## CuCl-IV
DFT-HSE06 results
calculated smallest valence-to-conduction band separation at the same k-point: 2.18 eV
experimental value: CuCl (sphalerite, F-43m): band gap 3.4 eV (4.2 K, direct)

## Pa3Rh3Sb4 [I-43d]
r2SCAN+rVV10 results
calculated smallest valence-to-conduction band separation at the same k-point: 0.67 eV

## Y3GaO6 [Cmc21]
DFT-HSE06 results
calculated smallest valence-to-conduction band separation at the same k-point: 5.60 eV
mass per unit volume: 5.44 g/cm^3
experimental value: band gap 5.49 eV (powder, UV-visible absorption)

## Rb2ThO3 [C2/m]
DFT-PBE results
calculated smallest valence-to-conduction band separation at the same k-point: 3.33 eV

## Ba2ZnN2 [I4/mmm]
DFT-HSE06 results
calculated smallest valence-to-conduction band separation at the same k-point: 1.39 eV
mass per unit volume: 5.43 g/cm^3
energy relative to competing phases: -24 meV/atom

## Mg2CdSb2 [P-4m2]
r2SCANh results
calculated smallest valence-to-conduction band separation at the same k-point: 1.56 eV
mass per unit volume: 4.60 g/cm^3

## CsSn2I5 [P4/mmm]
r2SCAN+rVV10 results
calculated smallest valence-to-conduction band separation at the same k-point: 0.55 eV

## FeAlO2(OH)2 [Pm]
r2SCAN+rVV10 results
calculated smallest valence-to-conduction band separation at the same k-point: 1.92 eV

## Na2MnO4 [Cmcm]
r2SCAN+U results
calculated smallest valence-to-conduction band separation at the same k-point: 0.35 eV

## Ba2NF [Cccm]
DFT-HSE06 results
calculated smallest valence-to-conduction band separation at the same k-point: 1.28 eV

## AuCl [Cmcm]
DFT-HSE06 results
calculated smallest valence-to-conduction band separation at the same k-point: 3.53 eV

## MgMoTeO6 [P2_12_12]
DFT-HSE06 results
calculated smallest valence-to-conduction band separation at the same k-point: 4.33 eV
calculated Eg (with SOC): 4.22 eV

## LaPO4 [P6_422]
DFT-HSE06 results
calculated smallest valence-to-conduction band separation at the same k-point: 7.04 eV
experimental value: LaPO4 (P21/c): optical gap 8.0 eV (host exciton creation energy near 10 K)

## PbGeO3 [P2/c]
DFT-HSE06 results
calculated smallest valence-to-conduction band separation at the same k-point: 3.94 eV

## Co5F14 [P-1]
r2SCAN+U results
calculated smallest valence-to-conduction band separation at the same k-point: 1.01 eV

## K2LuTe2Cl [P6_3/mmc]
DFT-HSE06 results
calculated smallest valence-to-conduction band separation at the same k-point: 3.12 eV